Computed values

[vdW-DF3-opt1] orthorhombic C4N6 (Cmce, No. 64): theoretical VBM–CBM gap = 1.22 eV
[DD-r2SCANH] monoclinic Ba2Sc2O5 (C2/m, No. 12): theoretical VBM–CBM gap = 6.08 eV
[HSE06] Li2ZnBrCl3 (Cm): theoretical VBM–CBM gap = 5.55 eV
[HSEsol] orthorhombic OsN2 (Pnnm, No. 58): theoretical VBM–CBM gap = 0.00 eV
[r2SCAN+D4] rhombohedral CsRbK2ZnSb2 (R3m, No. 160), using the CsRbK2ZnAs2 cell parameters: theoretical VBM–CBM gap = 1.37 eV
[mBEEF] NiCu5 (C2/m): theoretical VBM–CBM gap = 0.00 eV
[HISS] orthorhombic CaLaCu4 (Imm2, No. 44), using the CaLaAu4 cell parameters: theoretical VBM–CBM gap = 0.00 eV
[HSE06] tetragonal CdHgZn2S4 (P-42m, No. 111), [110]–[001] shear strain: +5.4%: theoretical VBM–CBM gap = 1.93 eV
[HSE06] Sc2TiZn6 (P6/mmm): theoretical VBM–CBM gap = 0.00 eV
[HSE06] tetragonal ordered MgS0.5Se0.5 (P-4m2, No. 115), +2.4% [001] uniaxial strain: theoretical VBM–CBM gap = 3.79 eV
[rev-vdW-DF2] 2H-MoTe2 (P63/mmc): theoretical VBM–CBM gap = 0.65 eV; vs lab value: band gap = 1.0 eV (indirect, bulk)
[HSEsol] monoclinic K2LiF3 (C2/c, No. 15): theoretical VBM–CBM gap = 7.66 eV
[LDA] trigonal SrMgZn2Ge2 (P-3m1, No. 164), -1.6% (0001) biaxial strain: theoretical VBM–CBM gap = 0.00 eV
[BLYP] monoclinic Mg2La2Ag3AuIn2 (C2, No. 5): theoretical VBM–CBM gap = 0.00 eV
[r2SCANh] orthorhombic Sc2InN3 (Immm, No. 71), +1% [100] uniaxial strain: theoretical VBM–CBM gap = 2.23 eV
[r2SCAN0] Sr5Bi2O2 (P4/mmm): theoretical VBM–CBM gap = 2.09 eV
[rev-vdW-DF2] tetragonal Ti2MoRu (P4/mmm, No. 123): theoretical VBM–CBM gap = 0.00 eV
[HSE06] tetragonal Cs2SrF4 (I4/mmm, No. 139), (001)-plane biaxial strain: +1%, cell clamped out of plane: theoretical VBM–CBM gap = 7.53 eV
[ωB97X] 4H-SiC (P63mc, No. 186), +2.4% strain along [11-20], no Poisson relaxation: theoretical VBM–CBM gap = 7.96 eV; vs lab value: unstrained SiC (4H, P63mc): band gap = 3.2 eV (scanning tunnelling spectroscopy)
[HSE06] orthorhombic Pb3SnS4 (Amm2, No. 38), +0.8% (001) biaxial strain: theoretical VBM–CBM gap = 1.46 eV
[HSE06] Cu3Zn (Pmm2): theoretical VBM–CBM gap = 0.00 eV
[HSE12s] monoclinic Ge7C (Pm, No. 6): theoretical VBM–CBM gap = 0.00 eV
[HSE06] orthorhombic In3Ga2PAs4 (Imm2, No. 44): theoretical VBM–CBM gap = 0.71 eV
[r2SCAN] paramontroseite VO2, (001)-plane biaxial strain: +2%, cell clamped out of plane: theoretical VBM–CBM gap = 0.00 eV; vs lab value: unstrained VO2 (monoclinic M): band gap = 0.7 eV (approximate, insulating low-temperature phase)